r2SCAN+D4 gives Ba2CoWO6 (Fm-3m) an energy of formation of -2.7 eV per atom. rev-vdW-DF2 gives FeGa3 (P42/mnm) an energy of formation of -0.2 eV per atom. When FeGa3 (P42/mnm) is measured, the formation enthalpy is -99.2 kJ/mol (powder, 298 K, direct synthesis calorimetry). PBE0 gives alpha-CoI2 (P-3m1) an energy of formation of -0.6 eV per atom. Experimentally, it has a formation enthalpy of -88.7 kJ/mol (298 K). r2SCAN+rVV10 predicts that LuCoC2 (Amm2) has an energy of formation of -0.4 eV per atom. PBE0 gives pyrite-type MnTe2 (Pa-3) an energy of formation of -0.5 eV per atom. Experimentally, it has a formation enthalpy of -30 kcal/mol, or -0.434 eV/atom (298 K). PBE+D3 gives SnNb2O6 (C2/c) an energy of formation of -2.4 eV per atom. r²SCAN gives LaPt (Cmcm) an energy of formation of -1.3 eV per atom. As measured, it has a formation enthalpy of -199 kJ/mol (298 K, high temperature calorimetry). HSEsol predicts that K2ZnSn2Se6 (P4/ncc) has an energy of formation of -0.8 eV per atom.